Compound; Symmetry; Method; Remark; Result; experiment
La₂TaNbN₄O₂; Pm; MACE-MPA-0 (machine-learned potential); without LO-TO splitting; highest-frequency Γ mode without LO–TO splitting 874 cm⁻¹; -
cesium manganese tribromide; P6₃/mmc; AM05+U+SOC; not the ground state; "largest local spin magnetic moment μ_spin 4.602 μ_B; largest orbital moment magnitude on any atom 0.007 μ_B"; ordered moment = 3.3 μB (for Mn, extrapolated to 0 K, by neutron scattering)